Simulation summary

- GaN in Fmm2, P = 1.5 GPa: GFN1-xTB (tight binding) (remark: doubtful: it relaxed to a cell whose proportions differ from the given one's by over 8%) volume 13.6 Å³/atom; vs experimental value: GaN (P63mc) at ambient pressure: volume 11.52 Å³/atom (diffraction)
- La2FeScO6 in P4/mmm: GGA-PBEsol volume 12.0 Å³/atom
- GeSi5N8 in Pm, -0.8% biaxial strain in the (001) plane: PET-OMat-S (machine-learned potential) volume 10.8 Å³/atom
- Ta2W2Mo in I4mm, +3% biaxial strain parallel to (001), zero out-of-plane strain: PET-OMat-S (machine-learned potential) energy relative to the unstrained cell 48.77 meV/atom, mean in-plane stress, positive in tension 14.57 GPa
- SbAs in R3m: r²SCAN volume 26.5 Å³/atom; vs experimental value: SbAs (R-3m): volume 25.35 Å³/atom (diffraction)
- SiGe in Imm2, +1% biaxial strain in the (001) plane: GGA-PBE lowest optical phonon at the zone centre (negative if imaginary) 61.70 cm⁻¹
- Fe4Ni in Fmmm, +2% biaxial strain in the (001) plane: PET-OMat-S (machine-learned potential) volume 11.7 Å³/atom
- In2V2O3S3 in C2, under biaxial strain of +1.6% in the (001) plane: vdW-DF-C09 density of states within about 0.2 eV of the Fermi level 0.432 states/eV per atom, spin polarisation near the Fermi level 83.44 %, largest spin moment on one atom 1.798 μB
- CsPbI3 in I4/mcm: GGA-PBEsol calculated smallest direct gap 1.285 eV
- SnPtS4 in C2/m, +2% biaxial strain in the (100) plane: PBE+D3(BJ) volume 20.6 Å³/atom
- HfTiS4 in I-4m2, +1.5% biaxial strain in the (100) plane, other dimensions held: PET-OMat-S (machine-learned potential) energy relative to the unstrained cell 3.992 meV/atom, mean in-plane stress, positive in tension 1.861 GPa
- Li2TiWO6 in R3: GGA-PBEsol (remark: doubtful: it includes the strain energy of another functional's geometry) energy of formation -2.51 eV/atom
- In8Sb5As3 in Pm: GGA-PBE density 5.381 g/cm³, mean distance to the nearest neighbour 2.751 Å, lattice constant a 7.494 Å, lattice constant b 9.126 Å, lattice constant c 7.905 Å, β of the conventional cell 90.02 °
- NiAs-type MgTe, P = 3 GPa: GGA-PBE enthalpy relative to the wurtzite structure -86.65 meV/atom
- HfZrTa2Se8 in P2/m: r2SCAN+rVV10 density of states within about 0.4 eV of the Fermi level 0.332 states/eV per atom
- Ge2SeTe in Cm, ordered, space group Cm, 39% unlike pairs: HSE06@PBE calculated band gap 0.52 eV